Calculated properties

- Pt (Fm-3m): rSCAN (remark: doubtful: the average over energy may be far from the value at the Fermi level itself, and can even change the other way) average DOS within approximately ±0.4 eV of the Fermi level 1.468 states/eV per atom
- TiSiC2 (R3m): MACE-MPA-0 (machine-learned potential) incompressibility 158 GPa
- zirconium platinum germanide ZrPtGe (F-43m), (111) plane strained biaxially by -2%: GW (G₀W₀@PBE) theoretical band gap E_g 1.43 eV
- 3C-GaP: LDA cell volume per atom 19.5 Å^3/atom [measured: volume = 20.24 Å³/atom (diffraction)]
- Na-Sn compound NaSn (P4/mmm): WC (remark: doubtful: the k-mesh, or the interpolation on it, may be too coarse) average DOS within approximately ±0.2 eV of the Fermi level 0.446 states/eV per atom
- Al2BP3 (P3m1): PET-OMAD-S (machine-learned potential) Voigt–Reuss–Hill shear modulus 51.63 GPa, Young's modulus (Voigt–Reuss–Hill average) 131.6 GPa, c11 159.5 GPa, c12 58.09 GPa, c13 55.70 GPa, c33 223.5 GPa
- B2 LaIn: LDA average DOS within approximately ±0.2 eV of the Fermi level 0.635 states/eV per atom, mean carrier speed at the Fermi energy 3.149 10⁵ m/s
- rock-salt CsCl: HSE06@PBE theoretical smallest valence-to-conduction band gap at the same k-point 6.368 eV [measured: CsCl (CsCl type, Pm-3m): band gap = 8.3 eV (mostly low-temperature values)]
- Ni-Ga compound NiGa2 (P-3m1), lattice parameters set to NiAl2 values: PBEsol minimum optical phonon frequency ω_min at the Γ point (imaginary modes negative) 80.52 cm^-1
- β-Mg3As2 (P-3m1): PBEsol cell volume per atom 21.0 Å^3/atom [measured: Mg3As2 (Pn-3m): volume = 22.70 Å³/atom (diffraction)]
- beta-Sn (I41/amd), +1.6% biaxial strain in the (001) plane: PBEsol (remark: without LO-TO splitting) highest phonon wavenumber at q = 0 (without LO–TO splitting) 122 cm^-1 [measured: Sn (β-Sn, I41/amd): highest zone-centre phonon = 126.6 cm⁻¹ (Γ5 mode, zero-pressure value of fit to pressure data, Raman spectroscopy)]
- Heusler TiCu2Al, 16 GPa: PET-OMAD-S (machine-learned potential) incompressibility 205 GPa